Computed values

## WReB (Ima2)
DFT (r2SCAN) results
compression modulus: 376 GPa

## CaV2B6 (P6/mmm)
DFT-PBE results
modulus of rigidity (G): 196.8 GPa
Young's modulus E: 449 GPa

## alpha-copper(II) orthovanadate
r²SCAN+U results
D_calc: 4.50 g/cm3
lab value: density 4.5 g/cm³ (mcbirneyite, calculated from X-ray cell)

## Rb2LiVO4 (Cmc21)
DFT-PBE results
D_calc: 3.43 g/cm3
E_hull (compound itself excluded from the hull): -41 meV/atom
cohesive energy Ec: 4.88 eV/atom

## RhO(OH) (rhodium(III) oxide hydroxide) (P212121)
hybrid DFT (HSE06) results
theoretical direct gap Eg^dir: 2.77 eV

## CsNaTa2O6 (Fm-3m)
DFT (r2SCAN) results
formation enthalpy: -2.71 eV/atom

## Ba2IrCd (P63/mmc)
DFT (r2SCAN) results
V/N: 40.6 A^3/atom

## Fe2RhB (Cmcm)
DFT (r2SCAN) results
remark: the magnetic order is undecided
magnetization M: 0.00 μB per atom

## MgCrAs (P4/nmm)
r²SCAN+rVV10 results
D_calc: 4.80 g/cm3
E_hull (compound itself excluded from the hull): 61 meV/atom
cohesive energy Ec: 3.34 eV/atom
electronic density of states at the Fermi level N(EF): 0.02 per eV per atom

## magnesite (magnesium carbonate) (R-3c)
hybrid DFT (HSE06) results
V/N: 9.3 A^3/atom
lab value: volume 9.29 Å³/atom (diffraction)

## Nb2P5 (C2/m)
DFT (r2SCAN) results
formation enthalpy: -0.65 eV/atom

## Fr2NaAcCl6 (P-3m1)
hybrid DFT (HSE06) results
theoretical direct gap Eg^dir: 5.96 eV
D_calc: 3.96 g/cm3
E_hull (compound itself excluded from the hull): 42 meV/atom